First-principles data

## Mn2Cu2Cd2AlIn (space group P4mm), 2 + 2 superlattice
DFT (PBEsol) results
cell volume per atom: 15.2 Å3/atom

## Ti2Ta2Si3Ge (space group Pm)
DFT (PBE) results
lattice parameter a: 4.741 angstrom
b lattice parameter: 3.463 angstrom
unit-cell parameter c: 7.753 angstrom
density: 8.018 g/cm^3
mean nearest-neighbor separation: 2.591 angstrom
angle between the a and c axes of the conventional cell: 90.08 °

## TaS2, freestanding sheet, untwisted bilayer, S over a subsurface S site of the other layer
PBE+D3(BJ) results
calculated electronic band gap: 0.00 eV

## rhombohedral Hf3Zr3C2N2 (space group #146), (2,2) superlattice
MACE-MPA-0 (machine-learned potential) results
heat of formation: -1.13 eV/atom

## trigonal CoNiSSe (space group #156), (3,3) superlattice
DFT (PBE) results
magnetization M: 0.08 μB/atom

## cubic Nb3Hg (space group #223)
DFT (PBEsol) results
heat of formation: 0.06 eV/atom

## Ge2SbBiSe5, sheet, two layers, parallel, Se over Sb
r2SCAN+rVV10 results
bilayer E_bind per unit area: 0.281 J/m²

## ferroelectric LiNbO3
PET-MAD-S 1.6+D3(BJ) (machine-learned potential) results
cell volume per atom: 10.4 Å3/atom
observed: volume 10.61 Å³/atom (293 K, diffraction)